Computed values

formula  space group  system  method  remark  result  experimental value
TiCrC2  R3m  -  GGA-PBEsol  -  cell volume per atom 9.0 Å^3/atom  -
Ga7N2P5  R3m  -  optB88-vdW  doubtful: it includes the strain energy of another functional's geometry  E_form -0.29 eV atom⁻¹  -
hexagonal NiRh5  P-6m2  -  PBEsol+SOC  -  DOS near E_F (about ±0.2 eV) 1.765 states/eV per atom; highest spin moment of any atom 0.550 Bohr magnetons; maximum absolute site-resolved orbital moment m_orb 0.055 Bohr magnetons  -
monoclinic Ba2Ga4TeSe7  Pm  -  BEEF-vdW  -  conduction-band effective mass 0.38 m0  -
trigonal ZrSn2O6  P-31m  -  vdW-DF3-opt1  -  C33 221.5 GPa; C44 126.8 GPa; ν (Hill average) 0.288; longitudinal sound velocity v_l (polycrystalline) 7.055 km/s; transverse sound velocity v_t of the polycrystalline aggregate 3.851 km/s; Debye characteristic temperature from elastic data 554.1 K  -
hexagonal ScPo  P63/mmc  -  SCAN  -  cell volume per atom 27.7 Å^3/atom  volume = 26.50 Å³/atom (diffraction)
tetragonal LiO  P42/mnm  ε_[100] = -1.6%, uniaxial  PET-OMat-S (machine-learned potential)  -  cell volume per atom 9.9 Å^3/atom  unstrained LiO (P63/mmc): volume = 8.37 Å³/atom (diffraction)
Sc6InYN8  R3m  -  RS-DDH  -  calculated band-gap energy 1.00 eV  -
tetragonal TiMnSb  P4/nmm  -  LAK  -  cell volume per atom 17.9 Å^3/atom  -
InAlS3  R3c  -  GGA-PBEsol  -  E_form -0.81 eV atom⁻¹  -
B2AsSb  P-4m2  -2.25% uniaxial strain along [001]  PBEsol+D3  -  energy relative to the unstrained structure 4.828 meV per atom; axial stress under uniaxial loading (tensile positive) -4.327 GPa  -
Ru2Co2Ni  P2/m  -  HSEsol  doubtful: the cell isn't fully relaxed  calculated band-gap energy 0.00 eV  -
Ni3Sn  P63/mmc  +1.6% biaxial strain in the (10-10) plane  SevenNet-l3i5 (machine-learned potential)  -  wavenumber of the lowest-lying optical phonon at the Brillouin zone centre (negative if imaginary) 82.97 cm⁻¹  -
hexagonal WSnS2Se2  P-6m2  -  rVV10  -  cell volume per atom 22.2 Å^3/atom  -
tetragonal ZrNi2Si2  I4/mmm  -  MS1  -  DOS near E_F (about ±0.2 eV) 0.534 states/eV per atom  -
monoclinic Sr2SnS4  P21/m  -  r²SCAN  -  cell volume per atom 27.3 Å^3/atom  Sr2SnS4 (Ama2): volume = 26.61 Å³/atom (diffraction)
BaHgF4  P4/mmm  -  HSE12s  -  calculated minimum direct band gap 4.744 eV; median optical excitation energy 14.26 eV  -
trigonal HfZrNbTe6  P3m1  -  r2SCAN+rVV10  -  mass per unit volume 7.067 g cm⁻³; average nearest-neighbor distance ⟨d_NN⟩ 2.862 Å; unit-cell parameter a 3.882 Å; unit-cell parameter c 20.31 Å; average of the 6 shortest interatomic distances from the Nb site 2.836 Å  -
rhombohedral InAlSb2  R3m  -  GGA-PBEsol  -  cell volume per atom 31.7 Å^3/atom  -
trigonal Sc3N2  P-3m1  -  r²SCAN  -  calculated band-gap energy 0.00 eV  -
tetragonal Au2BrI  P-421m  ε_[110] = -1%, uniaxial  r2SCAN+D3(BJ)  -  unit-cell parameter a 4.229 Å; unit-cell parameter c 13.31 Å; mass per unit volume 8.381 g cm⁻³; average nearest-neighbor distance ⟨d_NN⟩ 2.521 Å; shortest I nearest-neighbour distance 2.614 Å; maximum distance from I to its first-shell neighbors 2.615 Å  -
Pb2AlNbO6  P4/mmm  -  PBE0  -  calculated band-gap energy 2.49 eV  -
cubic KBaSb  F-43m  -  WC  doubtful  direction-averaged hole mass m_h (harmonic mean) 1.093 m0  -
GaAl4PN4  P1  -  GGA-PBEsol  -  ε(0) 10.6  -